Calculated properties

With LDA, we obtain for the beta-MoSi₂ (11-20) surface (3.8 Å thick film) a WF of 4.91 eV. Experimentally, MoSi2 (I4/mmm) has a work function of 4.73 eV. Calculations on the InGa₃AlAs₅ (010) surface (space group Cm) (8.3 Å thick film) with HSE06@PBE yield a calculated energy band gap of 1.70 eV. With PBEsol, we obtain for MoPt₂Si₃ (space group Pmc2₁) a D(E) averaged from about 0.4 eV below to about 0.4 eV above EF of 0.212 states/eV per atom. With LDA, we obtain for the Ti₂CN (11-20) surface (space group R-3m) (8.9 Å thick film) a nearest-neighbor distance averaged over all atoms of 2.034 angstrom, a z_max − z_min of the slab's atomic positions of 7.511 angstrom and a shortest interatomic distance of 1.976 angstrom. With r2SCAN+D3(BJ), we obtain for the In₂AlP₂As (11-20) surface (space group P3m1) (6.2 Å thick film) an ionisation energy of 5.53 eV. With PBEsol+D3(BJ), we obtain for MgCd₂Hg₃S₆ (space group Cm) a harmonic mean of the directional hole effective masses of 0.136 mₑ. Calculations on B₄P₃N (space group Cm) with MACE-MPA-0 (machine-learned potential) yield a mean atomic volume of 10.6 Å3/atom. Calculations on In₃Ga₃S₂Se₄ (space group Cm) with PBE+D3(BJ) yield a harmonic mean of the directional hole effective masses of 0.202 mₑ. With PBEsol+D3(BJ), we obtain for the (11-20) surface of HgZn4S5 (space group R3m) (3.8 Å film) (remark: doubtful: it includes the strain energy of another functional's geometry) a surface energy per unit area of 0.67 J/m². Calculations on a neutral vacant iridium site in CuIr₂S₄ (space group I4₁/amd) (vs. pure elements, 28 atoms/cell) with PBE yield a formation energy of 2.17 eV. With r2SCAN+rVV10, we obtain for a carbon-on-nitrogen substitution (site 3 of 4) in alpha-Ge₃N₄ (1 out of 16) (remark: doubtful) a total spin magnetic moment of the cell of 1 Bohr magnetons. With PET-MAD-S 1.6 (machine-learned potential), we obtain for the ZnGeN₂ (10-10) surface (space group R-3m) (5.1 Å thick film) a surface energy per unit area of 1.38 J/m². With r2SCAN, we obtain for YPaO₄ (space group I4₁/amd) a ΔHf of -4.03 eV per atom. With MACE-MPA-0 (machine-learned potential), we obtain for a neutral vacant oxygen site (site 3 of 4) in ScInSi₂O₇ (space group C2) (vs. pure elements, 33 atoms/cell) a formation energy of 5.60 eV. With LDA, we obtain for the (0001) surface of InGaO3 (space group R-3) (18.6 Å film) a calculated energy band gap of 1.82 eV. Experiment gives bulk InGaO3 (β-Ga2O3 type, C2/m) a band gap of 3.3 eV (approximate). Calculations on the Mg₂Ge₃O₈ (100) surface (space group C2/m) (9.7 Å thick film) with PBEsol yield a calculated energy band gap of 3.27 eV. With HSE06@PBE, we obtain for YGaSe₃ (space group P3m1) a calculated direct gap Eg,dir of 1.080 eV. Calculations on a neutral vacant carbon site (next to 6 Ta) in HfTaAlC (space group P-3m1) (supercell of 32 atoms) with r2SCAN yield a D(E) averaged from about 0.4 eV below to about 0.4 eV above EF of 0.403 states/eV per atom. With PBEsol, we obtain for InAlO3 (space group Cm) a mean atomic volume of 11.1 Å3/atom. Calculations on the B20 NiSi (001) surface (6.7 Å thick film) with PBEsol yield a D(E) averaged from about 0.2 eV below to about 0.2 eV above EF of 0.378 states/eV per atom. Calculations on ScTaRuFe (space group P4mm) with RPBE yield a D(E) averaged from about 0.2 eV below to about 0.2 eV above EF of 0.354 states/eV per atom, a spin polarisation near the Fermi level of 37.59 % and a highest spin magnetic moment among all atomic sites of 0.338 Bohr magnetons. With r2SCAN, we obtain for the HfPtBi (110) surface (space group I4mm) (9.7 Å thick film) (remark: doubtful) a D(E) averaged from about 0.2 eV below to about 0.2 eV above EF of 0.288 states/eV per atom. Calculations on zinc-blende TaC with r2SCAN yield a mean atomic volume of 14.0 Å3/atom. Measurements on TaC (Fm-3m) find a volume of 11.04 Å³/atom (diffraction). With PBEsol, we obtain for the ordered Si₀.₅Ge₀.₂₅Sn₀.₂₅ (11-20) surface (space group R3m) (H-terminated 6.1 Å slab) a distance between the slab's top and bottom atomic planes, not counting H of 4.290 angstrom and a minimum pair distance r_min (H atoms omitted) of 2.359 angstrom. Calculations on the B3 MgTe (110) surface (20.7 Å thick film) with PBE+D3 yield an ionisation energy of 5.06 eV. Calculations on Nb₅VN₃ (space group Cm) with PET-OMat-S (machine-learned potential) yield a min. optical phonon freq. at Γ (imag. as negative) of 133.3 cm⁻¹. With PBEsol, we obtain for Mo₃InTe₃ (space group P6₃/m) a ΔHf of -0.23 eV per atom. Calculations on Mg₂Sc (space group P6₃/mmc) with PBEsol yield a calculated energy band gap of 0.00 eV. Calculations on HfPtSe₃Te (space group Pm) with PET-MAD-S 1.6 (machine-learned potential) (remark: doubtful: it includes the strain energy of another functional's geometry) yield a ΔHf of -0.84 eV per atom. Calculations on the CoCu₄ (100) surface (space group C2/m) (11.0 Å thick film) with PBEsol yield a surface energy per unit area of 2.05 J/m². With HSE06@PBE, we obtain for the BAl₂As₂Sb (100) surface (space group Imm2) (7.8 Å thick film) an E_vac − E_CBM of 4.22 eV. With HSE06, we obtain for a 2D slab of SbAs₃N₄ (remark: doubtful) an ionisation energy of 5.41 eV.